Calculated properties

Ag2Si2O5 (P2) | WC | calculated energy gap 1.07 eV
Sn4S5Se3 (Cm), Cm order with 46% unlike pairs | PBE+D3(BJ) | calculated lowest direct band-gap energy E_dir 0.879 eV; vs experiment: SnS1.25Se0.75 (alloy, P-3m1): optical gap = 1.71 eV (300 K, piezoreflectance)
PbSnO2 (P4mm, no. 99) | PBEsol+D3(BJ) (remark: without LO-TO splitting) | maximum zone-center phonon frequency (no LO-TO splitting) 446 cm-1
bromellite (beryllium monoxide), under biaxial strain of +3.6% in the (0001) plane, other dimensions fixed | DFT (LDA) | calculated energy gap 6.51 eV; vs experiment: unstrained BeO (P63mc): band gap = 10.4 eV
MgZnGa4O8 (F-43m) | GFN1-xTB (tight binding) | polycrystalline longitudinal sound velocity 5.314 km/s | shear sound speed (polycrystalline) 2.689 km/s | elastic-constant Debye temperature T_D 399.7 K
Si2GeO6 (C222, no. 21) | DFT-PBEsol | unit-cell parameter a 5.172 Å | unit cell dimension b 9.083 Å | unit cell dimension c 5.695 Å | mass density 2.790 g/cc | mean nearest-neighbour (NN) spacing 1.640 Å | shortest O–X distance (X in the first shell) 1.623 Å
AlGa3N4 (P3m1), -2.25% uniaxial strain along [11-20] | DFT-PBEsol | calculated energy gap 2.20 eV; vs experiment: Al0.25Ga0.75N (alloy, amorphous): optical gap = 4.1 eV (film, from transmission cutoff near 300 nm, UV-visible transmission)
PbSi3C4 (P3m1, no. 156), +0.75% axial strain in the [11-20] direction | GFN1-xTB (tight binding) | calculated energy gap 1.50 eV
copper monoxide (P42/mmc, no. 131), +1% axial strain in the [110] direction | DFT-r2SCAN | calculated energy gap 0.00 eV
Ge2ScGa3S8 (C222) | SevenNet-0 (machine-learned potential) | atomic volume 20.4 Å³/atom
ScCo4Al8 (I4/mmm, no. 139) | DFT-PBEsol | unit-cell parameter a 8.367 Å | unit cell dimension c 5.028 Å | mass density 4.685 g/cc | mean nearest-neighbour (NN) spacing 2.506 Å | shortest Sc–X distance (X in the first shell) 2.796 Å | maximum first-shell Sc–neighbour separation r_max 3.214 Å
InGaS2 (P3m1), on the lattice of InGaSe2 | PBE+D2 | calculated lowest direct band-gap energy E_dir 0.562 eV
ruthenium diselenide (Pnnm, no. 58) | DFT (LDA) | calculated energy gap 0.59 eV; vs experiment: RuSe2 (Pa-3): band gap = 0.76 eV (single crystal, optical absorption)
ZrTi2MoN4 (R3m), at 4.5 GPa | DFT-PBE | atomic volume 10.2 Å³/atom
tritellurium dichloride (P21/c, no. 14) | SevenNet-l3i5+D3(BJ) (machine-learned potential) | atomic volume 29.7 Å³/atom; vs experiment: volume = 30.26 Å³/atom (diffraction)
tetragonal BiOBr (P4/nmm), +1.5% uniaxial strain along [100] | MACE-MPA-0+D3(BJ) (machine-learned potential) | lowest q = 0 optical phonon frequency ν_opt (minus sign if imaginary) 53.30 cm-1
NiCuAl2 (P4/mmm, no. 123) | DFT-PBEsol | lowest q = 0 optical phonon frequency ν_opt (minus sign if imaginary) 152.4 cm-1
elpasolite dipotassium sodium aluminum hexafluoride, (110) in-plane biaxial strain of +1% | HSE06@PBE | calculated lowest direct band-gap energy E_dir 9.313 eV
NaAg3I4 (P-43m, no. 215), (001) in-plane biaxial strain of -0.75% | DFT-PBEsol | atomic volume 35.8 Å³/atom
Cd3STe2 (I-4m2), -1% biaxial strain in the (100) plane | DFT-HSE06 | calculated lowest direct band-gap energy E_dir 1.340 eV
CdMg2ZnS3Se (Cm) | PBE0@PBE | calculated lowest direct band-gap energy E_dir 3.737 eV
CsK3Cl4 (Pm-3m), -0.8% biaxial strain in the (001) plane | DFT-HSE06 | calculated energy gap 5.82 eV
InGaPAs (R3m, no. 160) | WC | calculated lowest direct band-gap energy E_dir 0.266 eV
Sc2AlInN4 (Fmmm, no. 69) | PET-OMat-S (machine-learned potential) | bulk elastic modulus 197 GPa
RbNaO8Cl2 (R3m, no. 160) | PBE+D3(BJ) | enthalpy of formation -0.60 eV atom⁻¹
L12 Fe3Ni (Pm-3m, no. 221) | DFT-PBEsol | D(E) averaged from about 0.2 eV below to about 0.2 eV above E_F 1.416 states/eV per atom | average electron speed at the Fermi level 2.594 10⁵ m/s | spin polarization ratio near the Fermi energy 16.14 % | maximum spin magnetic moment on a single atom 1.814 μB
TaSbO5 (I4mm, no. 107) | CHGNet 0.3.0 (machine-learned potential) | bulk elastic modulus 115 GPa
α-Ti (P63/mmc), -2.4% biaxial strain in the (10-10) plane, other dimensions held | GFN1-xTB (tight binding) | E_strain 21.91 meV per atom | average in-plane stress (tensile positive) -9.204 GPa
MgZnO2 (Cm, no. 8), (100) in-plane biaxial strain of +1% | rigid-ion Morse (force field) | E_strain 0.924 meV per atom | average in-plane stress (tensile positive) 1.249 GPa
Nb4MnS8 (P63/mmc) | DFT-PBEsol (remark: not the ground state) | magnetization M 0.25 μB/atom; vs experiment: net moment = 0.323 μB/atom (at 2 K, by magnetometry, on a single crystal)
PdHgPb4 (I422, no. 97) | revPBE | calculated energy gap 0.00 eV
GeSi2C2Sn (P3m1, no. 156), (0001) in-plane biaxial strain of +2.25% | SCAN (remark: doubtful) | D(E) averaged from about 0.4 eV below to about 0.4 eV above E_F 0.079 states/eV per atom